{"formula": "MgCdSe2", "sg": "R-3m", "case": "(11-20) surface, 3.9 Å film", "xc": "PBE", "ionization potential [eV]": 5.32}
{"formula": "stannic oxide", "sg": "P3₂21", "case": "(0001) surface, 8.3 Å film", "xc": "PBEsol", "ionization potential [eV]": 7.39, "lab value": "SnO2 (P42/mnm): ionisation energy = 7.9 eV"}
{"formula": "In₂CTe", "sg": "R3m", "case": "(112̄0) surface, 8.0 Å film", "xc": "PBE+D4", "ionization potential [eV]": 4.85}
{"formula": "Ge₅SSe₂Te₂", "sg": "Cm", "case": "(010) surface, 8.0 Å film", "xc": "PBEsol", "ionization potential [eV]": 4.79}
{"formula": "Hf₃SiO₈", "sg": "Cmmm", "case": "(100) surface, 9.9 Å film", "xc": "r2SCAN", "ionization potential [eV]": 6.70}
{"formula": "CuPN2", "sg": "I-42d", "case": "(110) surface, 4.6 Å film", "xc": "PBE+D3(BJ)", "ionization potential [eV]": 5.49}
{"formula": "rhombohedral bismuth iodide", "case": "two-dimensional (2D) nanosheet, 2 layers", "xc": "HSE06", "ionization potential [eV]": 6.95, "lab value": "BiI3 (R-3): ionisation energy = 6.3 eV (film, ultraviolet photoelectron spectroscopy)"}
{"formula": "β-germanium(IV) nitride", "case": "(0001) surface, 6.2 Å film", "xc": "r2SCAN", "ionization potential [eV]": 6.44}
{"formula": "Si₃C₂Ge", "sg": "C222₁", "case": "(110) surface, 4.5 Å film", "xc": "PBEsol", "ionization potential [eV]": 4.25}
{"formula": "BaSrCuO2Br", "sg": "R3m", "case": "(11-20) surface, 6.1 Å film", "xc": "LDA", "ionization potential [eV]": 3.22}
{"formula": "In₂CS", "sg": "R3m", "case": "(112̄0) surface, 3.8 Å film", "xc": "PBE", "ionization potential [eV]": 5.19}
{"formula": "K₂PtS₂", "sg": "Immm", "case": "(010) surface, 6.9 Å film", "xc": "HSE06@PBE", "ionization potential [eV]": 4.67}